Simulation summary

compound, symmetry, system, theory, remark, result, observed
AlTi4N3 MAX phase, -, -, DFT (r2SCAN), -, elongation ratio of the Wulff shape 1.32; flatness of the Wulff polyhedron 1; Wulff area fraction of the main facet family 48 %; Wulff-shape surface energy Σγ_hkl A_hkl/ΣA_hkl 2.17 J/m^2; ΔE_f (5 nm particle) -1.442 eV per atom; Wulff shape sphericity Ψ 0.92, -
hexagonal Hf3Ti2Ge3(10-12), P63/mcm, -, DFT (r2SCAN), -, surface energy 2.12 J/m^2, -
triclinic Ca4HfZr4Ge7O28, P1, spin-paired calculation, DFT (r2SCAN), -, formation energy -2.79 eV per atom, -
NdBiO2Cl2, P4mm, -, r2SCAN+rVV10, -, density 6.88 g/cm³; decomposition energy ΔE_d (compound minus competing phases) 0 meV per atom, -
monoclinic Er5Rh2O12, C2/m, -, DFT (r2SCAN), -, density 8.52 g/cm³; decomposition energy ΔE_d (compound minus competing phases) 4 meV per atom; electronic density of states at the Fermi level N(E_F) 0.23 per eV per atom, -
AgInW2O8, P2/c, N on O's site, "the study of a defect (r2SCAN, against HSE06's band edges, with one trapped carrier's self-interaction removed)", -, "defect formation energy E_f (E_F at midgap, most favorable chemical potentials) 3.52 eV", -
monoclinic ScHfN2(101), C2/m, -, DFT (r2SCAN), -, surface energy 1.63 J/m^2, -
hexagonal TaRhGa, P63/mmc, -, DFT (r2SCAN), -, formation energy -0.56 eV per atom, -
Pd4GaSi, Pnma, (114) surface, DFT (r2SCAN), -, DFT-r2SCAN adsorption energy of atomic hydrogen -0.52 eV; DFT-r2SCAN adsorption energy of atomic sulfur -1.236 eV; r²SCAN adsorption energy difference ΔE_H* − ΔE_S* 0.72 eV, -
orthorhombic BaSrAs3(100), Pnna, -, DFT (r2SCAN), -, r²SCAN adsorption energy E_ads of molecularly adsorbed NH3 -0.62 eV, -
orthorhombic AgC4N3, Ima2, -, r2SCAN+rVV10, -, mean atomic volume 14.8 Å³/atom, -
orthorhombic CsBaPS4, Pnma, -, DFT (r2SCAN), -, net magnetization 0.00 μB/atom, -
tetragonal ZrAl2Si, I4/mmm, -, DFT (r2SCAN), -, bulk modulus 118 GPa, -
cubic Cu7AsS6, P213, -, DFT (r2SCAN), -, calculated E_g^dir 0.22 eV, -
trigonal Zr9O2N4(10-11), P-3c1, -, DFT-PBEsol, -, surface energy 2.21 J/m^2, -
tetragonal LaZn11, I41/amd, -, DFT (r2SCAN), -, mean atomic volume 15.8 Å³/atom, -
orthorhombic NaNb3O8, Ibam, -, hybrid DFT (HSE06), -, calculated band gap 3.79 eV, -
hexagonal TaTe2, P-6m2, -, rev-vdW-DF2, -, mean atomic volume 26.6 Å³/atom, TaTe2 (C2/m): volume 26.32 Å³/atom (diffraction)
tetragonal Sr3LaMg4, P4/mmm, -, DFT (r2SCAN), the magnetic order is undecided, largest atom-resolved magnetic moment 0.17 μ_B; J_s 0.02 T; absolute spin polarisation at the Fermi level 2 %; FM stabilisation energy against the most favourable competing order 0.0 meV per magnetic atom, -
hexagonal KMo3Te3, P63/m, -, r2SCAN+rVV10, -, shear modulus 23 GPa; modulus of elasticity 56 GPa, -
tetragonal Ir2MnSi, I4/mmm, -, "r2SCAN, from the Fermi surface", -, directionally averaged Drude plasma energy 3.44 eV, -
orthorhombic BaLaZnTe3, Pnma, -, r2SCAN+rVV10, -, mean atomic volume 32.8 Å³/atom, -
BaGa4O7, C2/c, -, hybrid DFT (HSE06), -, calculated band gap 4.25 eV, -
Ca3PI3, I4132, -, hybrid DFT (HSE06), -, calculated E_g^dir 2.97 eV; calculated band gap with SOC 2.90 eV, -